Calculated properties

Re2Ti2Ba5O13 [#63] / HSE / mean atomic volume: 14 Å³ per atom
MoSi2 [#70] / r²SCAN / mean atomic volume: 13 Å³ per atom; vs experiment: MoSi2 (I4/mmm): volume 13.42 Å³/atom (diffraction)
TiO [P-62m], no spin / r²SCAN+U / mean atomic volume: 10 Å³ per atom; vs experiment: TiO (Fm-3m): volume 9.11 Å³/atom (diffraction)
Sc4Si [#57] / r²SCAN / mean atomic volume: 23 Å³ per atom
LuB3O6 [Pca21] / r²SCAN / mean atomic volume: 8 Å³ per atom
Al5Mn8V11 [#12] / GGA-PBEsol / mean atomic volume: 12 Å³ per atom
CuAgSrSiSe4 [#82] / r²SCAN+rVV10 / mean atomic volume: 23 Å³ per atom
SnCuRu2 [#40] / r²SCAN / mean atomic volume: 15 Å³ per atom
RhV [#123] / r²SCAN / mean atomic volume: 13 Å³ per atom; vs experiment: volume 13.58 Å³/atom (diffraction)
NbAuSn2 [P31] / r²SCAN / mean atomic volume: 21 Å³ per atom
K2MnAgH6 [Fm-3m] / r²SCAN / mean atomic volume: 12 Å³ per atom
tetragonal spinel V2MnO4 [#141] / r²SCAN / mean atomic volume: 11 Å³ per atom; vs experiment: V2MnO4 (Fd-3m): volume 11.04 Å³/atom (diffraction)
LaAgRuO4 [P-1] / r²SCAN / mean atomic volume: 15 Å³ per atom
WPtCl6 [#2] / r²SCAN+rVV10 / mean atomic volume: 24 Å³ per atom
V3AlBi [R-3m] / r²SCAN+rVV10 / mean atomic volume: 17 Å³ per atom
Ta5Ge [R-3m] / r²SCAN / mean atomic volume: 18 Å³ per atom
AuMn2S3 [#72] / r²SCAN / mean atomic volume: 22 Å³ per atom
HfRu2Te6 [Pm] / r²SCAN+rVV10 / mean atomic volume: 25 Å³ per atom
NiSc3O6 [P1] / r²SCAN+U / mean atomic volume: 11 Å³ per atom
AlZr6Ge [#77] / r²SCAN / mean atomic volume: 22 Å³ per atom
Y3BO3N2 [#187] / r²SCAN / mean atomic volume: 15 Å³ per atom
Ta7Re3Au [I4mm] / r²SCAN / mean atomic volume: 17 Å³ per atom
SnGd2O5 [#12] / r²SCAN+rVV10 / mean atomic volume: 14 Å³ per atom
VSr3Sb3 [#12] / r²SCAN / mean atomic volume: 36 Å³ per atom
Mn3Ni2Be20Al5 [C2] / GGA-PBEsol / mean atomic volume: 9 Å³ per atom
NbTi2NiN5 [#8] / r²SCAN / mean atomic volume: 11 Å³ per atom
VZrTbO6 [#13], no spin / r²SCAN / mean atomic volume: 14 Å³ per atom
GaHoBr6 [#15] / r²SCAN+rVV10 / mean atomic volume: 36 Å³ per atom
Rh5V3Ba [#63] / r²SCAN / mean atomic volume: 18 Å³ per atom
Mo2ZrO5 [#2] / r²SCAN / mean atomic volume: 11 Å³ per atom
HfPd2O6 [#58] / r²SCAN / mean atomic volume: 11 Å³ per atom
NiCoB [#127] / r²SCAN / mean atomic volume: 9 Å³ per atom